SevenNet-l3i5 (machine-learned potential) predicts that NaSrIrH6 (space group F-43m) has a B0 of 42 GPa. HISS predicts that α-zinc diphosphide ((001)-plane biaxial strain: +2%) has a theoretical band gap of 2.4 eV. Experimentally, unstrained ZnP2 (P41212) has a band gap of 2.14 eV (300 K, indirect absorption edge). SevenNet-l3i5 (machine-learned potential) predicts that AlInSi2O7 (space group C2) has a G_VRH of 63.56 GPa, a polycrystalline Young's modulus (Hill) of 169.0 GPa, a maximum phonon frequency at Γ (simulation cell) of 1057 1/cm, a formation energy referenced to the C2/m phases of In2Si2O7 and Al2Si2O7 of -4.297 meV per atom, a Poisson's ratio (Hill) of 0.329 and a longitudinal wave speed cL in a polycrystal of 7.667 km/s. SevenNet-l3i5 (machine-learned potential) gives ZrTaIr2 (space group Pm) a minimum optical phonon frequency ω_min at the Γ point (imaginary modes negative) of 54.14 1/cm. optB88-vdW gives Pb5SnS5Te (space group P3m1) a formation energy of -0.6 eV per atom. PET-OMAD-S (machine-learned potential) gives CsKRb2Li4Te4 (space group I4mm) a transverse elastic wave velocity in the polycrystal of 1.637 km/s and a Debye temperature from elastic constants of 171.4 K. r²SCAN gives V3PdN (space group Pm-3m) a formation energy of -0.7 eV per atom. PET-MAD-S 1.6 (machine-learned potential) gives Pt5Sn (space group C2/m) a maximum phonon frequency at Γ (simulation cell) of 173.7 1/cm. AM05 gives Pd2Cd5Au (space group Cmmm) a theoretical band gap of 0.0 eV. SCAN0 predicts that BeZnSi2Sb4 (space group I-4) has a cell volume per atom of 25 Å³/atom. HSE06 gives EuLaZn3In (space group P3m1) a theoretical band gap of 0.0 eV. vdW-DF-C09 gives In5NAs4 (space group Imm2) a cell volume per atom of 26 Å³/atom. r²SCAN predicts that Hg5S2Te3 (space group I-4m2) has a crystal density of 7.653 g/cc, a mean nearest-neighbour distance of 2.716 Å, a unit-cell parameter a of 4.508 Å, a lattice parameter c of 30.97 Å and a mean distance d_avg of the 4 nearest atoms from the Hg site of 2.739 Å. PBEsol predicts that Ba2Sb (space group I4/mmm) has a theoretical band gap of 0.0 eV. r²SCAN gives MgAg2SnSe4 (space group I-42m) an effective mass of electrons of 0.10 m0. GFN1-xTB (tight binding) gives Ag2PbBr4 (space group C2/m) ((010)-plane biaxial strain: -0.75%) (remark: doubtful: it relaxed to a cell whose proportions differ from the given one's by over 8%) a theoretical direct band gap of 2.752 eV.